Calculated properties

Formula; Symmetry; Case; Theory; Remark; Result; experiment
TaNbV2N4; #25; +1% biaxial strain in the (001) plane; PBE+SOC; doubtful; N(E) within ~0.2 eV of EF 0.114 states/eV per atom; -
PdPt3SiGe3; #6; -; DFT (PBE); -; N(E) within ~0.2 eV of EF 0.270 states/eV per atom; -
B2 NiAl; Pm-3m; at 8 GPa; DFT (PBE); -; "N(E) within ~0.2 eV of EF 0.406 states/eV per atom; mean Fermi velocity ⟨vF⟩ 7.447 10⁵ m/s; unscreened plasma energy averaged over polarisation directions 7.394 eV; product of resistivity and electron mean free path, averaged over directions 7.068 10⁻¹⁶ Ω m²"; -
V3Al; Pm-3n; -; DFT (PBE); -; N(E) within ~0.2 eV of EF 1.945 states/eV per atom; -
Sn2Zn3SSe4; #8; -; DFT-LDA; -; N(E) within ~0.2 eV of EF 0.162 states/eV per atom; -
Pt3PdGe2Si2; #6; on the lattice of Pt3NiGe2Si2; DFT (PBEsol); -; N(E) within ~0.2 eV of EF 0.238 states/eV per atom; -
CaLa2Ti; P-3m1; on the lattice of CaLa2Zr; DFT (PBE); -; "N(E) within ~0.2 eV of EF 1.490 states/eV per atom; mean Fermi velocity ⟨vF⟩ 2.350 10⁵ m/s"; -
MnFeNi2; I-4m2; +1.2% biaxial strain in the (001) plane; DFT (r2SCAN); not the ground state; "N(E) within ~0.2 eV of EF 0.413 states/eV per atom; mean Fermi velocity ⟨vF⟩ 4.744 10⁵ m/s; spin polarisation of the electronic states near the Fermi level -32.35 %; largest local spin magnetic moment μ_spin 3.544 μ_B"; -
InGaNAs; #156; +1% biaxial strain in the (11-20) plane; LDA+SOC; -; N(E) within ~0.2 eV of EF 0.101 states/eV per atom; -
Ba2VNbO6; P4/mmm; -; DFT (PBE); -; "N(E) within ~0.2 eV of EF 0.281 states/eV per atom; spin polarisation of the electronic states near the Fermi level 54.27 %"; -
Ba2CuO2Te; #123; +1% uniaxial strain along [001]; rev-vdW-DF2; -; "N(E) within ~0.2 eV of EF 0.379 states/eV per atom; strain energy per atom 0.549 meV atom⁻¹; uniaxial stress σ (positive in tension) 0.736 GPa"; -
FePTe3; -; sheet; WC; -; N(E) within ~0.2 eV of EF 0.729 states/eV per atom; -
L12 FePt3; Pm-3m; on the lattice of VPt3; DFT (PBEsol); -; "N(E) within ~0.2 eV of EF 1.152 states/eV per atom; mean Fermi velocity ⟨vF⟩ 3.131 10⁵ m/s; spin polarisation of the electronic states near the Fermi level -38.26 %; largest local spin magnetic moment μ_spin 3.211 μ_B; unscreened plasma energy averaged over polarisation directions 5.812 eV; product of resistivity and electron mean free path, averaged over directions 7.535 10⁻¹⁶ Ω m²"; unstrained FePt3 (Cu3Au type, Pm-3m): ordered moment = 3.3 μB (for Fe, atomically ordered, neutron diffraction)
Nb2Te3Se; P3m1; -; PBE+D3(BJ); -; N(E) within ~0.2 eV of EF 0.852 states/eV per atom; -
Fe2CoAu; #123; -3% biaxial strain in the (110) plane; DFT (PBE); -; "N(E) within ~0.2 eV of EF 0.892 states/eV per atom; mean Fermi velocity ⟨vF⟩ 2.897 10⁵ m/s; spin polarisation of the electronic states near the Fermi level -65.23 %; largest local spin magnetic moment μ_spin 2.666 μ_B; strain energy per atom 26.82 meV atom⁻¹; average in-plane stress (σxx + σyy)/2 (tensile > 0) -11.49 GPa"; -
TaGe; P63/mmc; at 4 GPa, started as NiAs type; vdW-DF-cx; -; "N(E) within ~0.2 eV of EF 0.461 states/eV per atom; mean Fermi velocity ⟨vF⟩ 5.709 10⁵ m/s; enthalpy difference with respect to the zincblende (ZB) structure -1455 meV atom⁻¹"; -
Li2NF; P-6m2; at 10 GPa; r2SCAN+D3(BJ); -; N(E) within ~0.2 eV of EF 0.095 states/eV per atom; -
modderite (cobalt arsenide); -; -1.5% biaxial strain in the (001) plane; PW91; -; "N(E) within ~0.2 eV of EF 0.579 states/eV per atom; spin polarisation of the electronic states near the Fermi level 19.67 %; largest local spin magnetic moment μ_spin 0.287 μ_B"; -
V2RuCoSi2; #166; -1% biaxial strain in the (0001) plane; LAK; -; N(E) within ~0.2 eV of EF 0.818 states/eV per atom; -
B2 ruthenium monosilicide; -; -1.5% biaxial strain in the (110) plane; DFT (PBEsol); -; "N(E) within ~0.2 eV of EF 0.109 states/eV per atom; strain energy per atom 8.402 meV atom⁻¹; average in-plane stress (σxx + σyy)/2 (tensile > 0) -7.410 GPa"; -
fcc nickel; -; -; DFT (r2SCAN); -; "N(E) within ~0.2 eV of EF 1.213 states/eV per atom; mean Fermi velocity ⟨vF⟩ 3.599 10⁵ m/s; spin polarisation of the electronic states near the Fermi level -76.83 %; largest local spin magnetic moment μ_spin 0.845 μ_B"; ordered moment = 0.62 μB (for Ni, neutron scattering)
MoReS2Se2; #187; +1% biaxial strain in the (0001) plane, other dimensions held; PBE+D3(BJ); -; "N(E) within ~0.2 eV of EF 0.440 states/eV per atom; strain energy per atom 2.028 meV atom⁻¹; average in-plane stress (σxx + σyy)/2 (tensile > 0) 1.903 GPa"; -
TaWSe4; #187; -; DFT (r2SCAN); -; N(E) within ~0.2 eV of EF 0.394 states/eV per atom; -
ordered Zr0.2Ti0.8N; #87; -; optB88-vdW; -; N(E) within ~0.2 eV of EF 0.435 states/eV per atom; -
CeAsP; P4/nmm; -; DFT (PBE); doubtful; N(E) within ~0.2 eV of EF 0.546 states/eV per atom; -
strontium; #229; +1.6% biaxial strain in the (001) plane, other dimensions held; DFT (r2SCAN); -; N(E) within ~0.2 eV of EF 1.290 states/eV per atom; -
TiCoNi2Al2; #156; +1% biaxial strain in the (0001) plane; DFT (PBEsol); -; "N(E) within ~0.2 eV of EF 0.797 states/eV per atom; strain energy per atom 2.981 meV atom⁻¹; average in-plane stress (σxx + σyy)/2 (tensile > 0) 3.826 GPa"; -
Pt3Pd3Si2; #47; on the lattice of Pt3Ni3Si2; DFT (PBE); -; N(E) within ~0.2 eV of EF 0.296 states/eV per atom; -
GeInSbS4; I-4m2; -; DFT (r2SCAN); -; N(E) within ~0.2 eV of EF 0.112 states/eV per atom; -
PtPdGe2; #26; -; optB88-vdW; -; N(E) within ~0.2 eV of EF 0.279 states/eV per atom; -
NiAs-type iron(II) oxide; -; +4.5% uniaxial strain along [11-20]; DFT (r2SCAN); -; "N(E) within ~0.2 eV of EF 0.676 states/eV per atom; mean Fermi velocity ⟨vF⟩ 2.128 10⁵ m/s; largest local spin magnetic moment μ_spin 3.517 μ_B"; FeO (Fm-3m): ordered moment = 4.03 μB (for Fe, for the composition Fe₀.₉₉O, at 8 K, by neutron diffraction, on a powder)
titanium monosilicide; #65; +1% uniaxial strain along [001]; rSCAN; -; N(E) within ~0.2 eV of EF 0.537 states/eV per atom; -